CsSrBi [P4/nmm] by r²SCAN -> hole effective mass (harmonic mean over directions) 1.060 mₑ
hexagonal gallium monotelluride [P63/mmc], In atom occupying a Te lattice site, substitution level 1/16 by rVV10 -> density of states N(E) averaged over approximately EF ± 0.4 eV 0.155 states/eV per atom
LaAu4Ag2 [I4/mmm] by SevenNet-0 (machine-learned potential) -> ΔHf -0.45 eV/atom
strontium rhodium cobalt silicide SrRhCoSi2 [I-4m2], Sn atom occupying a Si lattice site, substitution level 1/10 by PET-OMat-S (machine-learned potential) -> substitution energy E_sub 0.97 eV
CaLaCuSe2Te [Cmcm], Mg substituting for Cu, 1 in 6 by GGA-PBEsol -> substitution energy E_sub -0.21 eV
Ag2In2GeO6 [C2/m] by mBEEF -> hole effective mass (harmonic mean over directions) 1.794 mₑ
Sr2HgAsSb [Cmc21], (100) surface plane, 4.6 Å thick film by HSE -> calculated band-gap energy 0.68 eV
Y6In2NO [Fm-3m], neutral Y-site vacancy, 40-atom supercell, referenced to the pure elements by r²SCAN -> formation enthalpy 1.33 eV
2H-tungsten(IV) sulfide, sheet, thickness 1 layer by rev-vdW-DF2 -> IP 5.91 eV [lab value: WS2 (R3m): ionisation energy = 5.74 eV (film, 1 layer)]
TaAu, (101) film, about 12 Å thick ({111} on the underlying cubic axes), with Nb for the outermost Ta by GGA-PBEsol -> work function φ 4.61 eV
VNi [P4/nmm], (001) surface, 10.8 Å film by WC (remark: doubtful: it includes the strain energy of another functional's geometry) -> surface formation energy 3.54 J/m²
Ti4MoC4N [R-3m] by LDA -> density of states N(E) averaged over approximately EF ± 0.4 eV 0.339 states/eV per atom
YPo [Fm-3m], neutral Y-on-Po antisite, 32-atom cell by vdW-DF2 -> density of states N(E) averaged over approximately EF ± 0.4 eV 0.801 states/eV per atom
Ni-Cu-Al compound NiCu2Al2, (0001) film, ~10 Å thick, indexed on the ordered crystal's axes, outermost Al replaced by Mn by HSE12s -> density of states N(E) averaged over approximately EF ± 0.2 eV 0.473 states/eV per atom, spin polarization around the Fermi energy -43.89 %, maximum site-projected spin moment 4.341 Bohr magnetons
ordered PbSe0.5Te0.5 [C2/m] by r²SCAN -> ΔHf -0.58 eV/atom
InFeB2O6 [R-3], Hg atom occupying an In lattice site, substitution level 1/7 by r²SCAN (remark: not the ground state) -> substitution energy E_sub 4.99 eV
Sc-Co-Rh-Sn compound ScCoRhSn [Pmmm] by HSE -> magnetization M 0.26 μB/atom
palladium nickel sulfide Pd3NiS8 [R-3m] by HSE06+D3 -> average volume per atom 18.9 Å³ per atom
SrAl2 [P6/mmm], (11-20) surface, 11.6 Å film by GGA-PBEsol -> density of states N(E) averaged over approximately EF ± 0.2 eV 0.802 states/eV per atom
Sc6GeTe2S3 [C2] by PET-OMat-S (machine-learned potential) -> ΔHf -1.42 eV/atom
bcc vanadium metal by WC -> density of states N(E) averaged over approximately EF ± 0.4 eV 1.681 states/eV per atom
ordered In1.5Ga0.5NAs [Amm2], neutral N antisite on the As site, 32-atom supercell, referenced to the pure elements by r²SCAN -> formation enthalpy 0.39 eV
Ta-Ru compound Ta4Ru [I4/m] by HSE (remark: doubtful: it includes the strain energy of another functional's geometry) -> ΔHf -0.32 eV/atom
La3Pt2NiZnSn2 [Amm2] by HSE (remark: doubtful: it includes the strain energy of another functional's geometry) -> ΔHf -0.98 eV/atom